compound; theory; atomic volume [Å³/atom]; experimental value
thortveitite-type dimagnesium diphosphate; MACE-MPA-0 (machine-learned potential); 11.0; volume 10.69 Å³/atom (diffraction)